| crystal | space group | system | method | remark | result | experiment |
|---|---|---|---|---|---|---|
| Mg3BN3 | P63/mmc | at 4 GPa | HSE | - | lattice parameter along the a axis 3.486 Å; lattice constant c 15.88 Å; theoretical density 2.499 g cm⁻³; average nearest-neighbor distance 1.722 Å; shortest Mg–neighbor distance in the first coordination shell 2.013 Å; distance from Mg to its farthest first-shell neighbor 2.107 Å | Mg3BN3 (P63/mmc) at ambient pressure: a = 3.545, c = 16.035 Å (diffraction); Mg3BN3 (hexagonal, Mg3BN3(I), low-pressure phase, P63/mmc): density = 2.39 g/cm³ |
| Pt₂CuZn | #123 | - | HISS | without LO-TO splitting | highest Γ-point phonon frequency 219 cm-1 | - |
| BaSrB2Se5 | P1 | on the lattice of BaSrB2S5 | SG4 | - | theoretical minimum direct band gap 1.830 eV | - |
| Zr₈Pd | #139 | - | HSE | - | cell volume per atom 21.8 Å³/atom | - |
| rock-salt BiSe | - | - | r²SCAN | - | cell volume per atom 28.7 Å³/atom | volume = 26.87 Å³/atom (diffraction) |
| B3 AlP | - | - | GGA-PBEsol | - | ε_∞ (isotropic average) 8.305; orientation-averaged phonon thermal conductivity at room temperature 82.68 W/(m K); lattice thermal conductivity (κ_xx + κ_yy + κ_zz)/3 at room temperature with one isotope per element 82.68 W/(m K); long-wavelength refractive index n_∞ averaged over polarisation directions 2.882; optical anisotropy Δn (n_e − n_o) 0.000 | electronic permittivity = 7.5 (zinc-blende), thermal conductivity = 0.9 W/(cm K) (300 K), refractive index = 3 (zincblende, 300 K) |
| Ga₃Al₃TeSe₂S₃ | #157 | - | r2SCAN+rVV10 | - | mixing energy relative to GaAlTeS and GaAlSeS in the P3m1 structure -1.357 meV per atom | - |
| Cd2Zn2SeS3 | C2 | on the lattice of Mg2Zn2SeS3 | GGA-PBEsol | - | low-frequency dielectric constant 9.4 | - |
| In₂SeMoO₈ | #65 | - | r²SCAN | without LO-TO splitting | highest Γ-point phonon frequency 798 cm-1 | - |
| Cd₆S₂TeSe₃ | #8 | - | Stillinger-Weber (force field) | - | cell volume per atom 27.7 Å³/atom | - |
| Sc₅GaN₆ | #47 | - | r²SCAN | - | theoretical density 4.692 g cm⁻³; average nearest-neighbor distance 2.217 Å; lattice parameter along the a axis 3.160 Å; b-axis length 4.496 Å; lattice constant c 9.432 Å; mean distance d_avg of the 6 nearest atoms from the Ga site 2.203 Å | - |
| SrMgAu2Si2 | P-3m1 | - | BLYP+SOC | doubtful: it includes the strain energy of another functional's geometry | enthalpy of formation -0.46 eV per atom | - |
| MgScZr₂C | #123 | - | r²SCAN | - | enthalpy of formation -0.44 eV per atom | - |
| BN | #187 | - | vdW-DF-cx | doubtful: it includes the strain energy of another functional's geometry | enthalpy of formation -1.34 eV per atom | BN (hexagonal, P63/mmc): formation enthalpy = -254.4 kJ/mol (298 K) |
| Mg₂HfO₄ | #12 | - | HSE06+BSE | - | lowest direct exciton binding energy 0.553 eV; excitation energy of the lowest-lying bright excitonic state 5.001 eV; refractive index n at 589 nm with electron-hole interaction 1.874 | - |
| GaB2NAs2 | P3m1 | - | r²SCAN | - | lattice parameter along the a axis 3.326 Å; lattice constant c 8.198 Å; theoretical density 5.395 g cm⁻³; average nearest-neighbor distance 1.885 Å | - |
| HfTaIr₄Zn₂ | #123 | - | optB88-vdW | doubtful: it includes the strain energy of another functional's geometry | enthalpy of formation -0.64 eV per atom | - |
| damiaoite (PtIn₂) | - | +2.25% uniaxial strain along [110], other dimensions held | WC+SOC | - | theoretical bandgap 0.00 eV | - |
| TiMo₅ | #123 | - | EAM (force field) | - | cell volume per atom 15.8 Å³/atom | - |
| InAsSSe₃ | #1 | - | GGA-PBEsol | - | theoretical minimum direct band gap 1.181 eV | - |
| TlMgRhI6 | P312 | - | PET-MAD-S 1.6 (machine-learned potential) | without LO-TO splitting | highest Γ-point phonon frequency 212 cm-1 | - |
| Ag₂CdGeS₄ | #82 | +0.75% biaxial strain in the (001) plane | SCAN | - | theoretical bandgap 1.18 eV | unstrained Ag2CdGeS4 (Pna21): band gap = 2.32 eV (UV/vis/NIR diffuse reflectance) |
| HfZr₂TiN₄ | #65 | - | optB88-vdW | - | D(E) averaged from about 0.2 eV below to about 0.2 eV above E_F 0.395 states/eV per atom | - |
| In₂H₂IBr₃ | #156 | - | r2SCAN+D3(BJ) | - | D(E) averaged from about 0.2 eV below to about 0.2 eV above E_F 0.161 states/eV per atom | - |